DFT results

crystal	symmetry	experimental value	functional	remark	total magnetic moment per atom [μB/atom]
orthorhombic FeSi2	-	-	r²SCAN+D3	-	0.0
FeLa4Sb2Se10	Pbcm, No. 57	-	r²SCANh	in its own antiferromagnetic order	0.0
orthorhombic FeYbO3	-	saturation moment per atom = 0.009 μB (orthoferrite, in a saturating field, weak ferromagnetic moment of canted antiferromagnet)	revPBE+D3	-	0.7
Ta2NiBa3O9	P-3m1, No. 164	-	revPBE	in its own antiferromagnetic order	0.0
Heusler Rh2MnGe	Fm-3m	saturation moment per atom = 1.155 μB (saturation magnetisation)	vdW-DF-cx	in its own antiferromagnetic order	0.0
B20 CoSi	-	-	revPBE+D3	-	0.0
tetragonal Mo2N	-	-	r²SCANh	-	0.0
B2 RuHf	-	-	HSEsol	-	0.0
hexagonal Laves phase Os2Y	-	-	PBE+D3	-	0.0
half-Heusler SnCoTi	-	saturation moment per atom = 0.119 μB (C1_b half-Heusler)	GGA-PBEsol	-	0.0
rock salt EuO	-	saturation moment per atom = 3.4 μB (rock-salt)	BEEF-vdW	-	3.5
alpha-MnAs	P63/mmc, No. 194	saturation moment per atom = 1.7 μB (NiAs type)	PBE+D3	in its own antiferromagnetic order	0.0
NiLaO2	P4/mmm, No. 123	-	r²SCAN	in its own antiferromagnetic order	0.0
CrF3	R-3c, No. 167	-	rev-vdW-DF2	in its own antiferromagnetic order	0.0
MnCoNiLi3O6	C2, No. 5	-	LDA	in its own antiferromagnetic order	0.0
Sc5Ga3	P63/mcm	-	rev-vdW-DF2	-	0.0